Computed values

compound  space group  case  functional  result  experiment
HfReIr₂Co₂Al₂  P-4m2  -  PBEsol  mean density of states in a window of roughly ±0.2 eV centred on E_F 0.783 states/eV per atom; electron spin polarization in an energy window around E_F 16.38 %; maximum atom-resolved spin moment 0.287 Bohr magnetons  -
Sn₃Sb₄  P-43m  at 2 gigapascals  LDA  V/N 31.1 Å^3/atom  -
K2Ba2SbBi  P4mm  -  BLYP  enthalpy of formation -0.79 eV atom⁻¹  -
C₁₆H₄Cl₄N₄  P-1  -0.5% equibiaxial strain in (010)  rVV10  V/N 12.4 Å^3/atom  unstrained C16H4Cl4N4 (P-1): volume 12.89 Å³/atom (296 K, diffraction)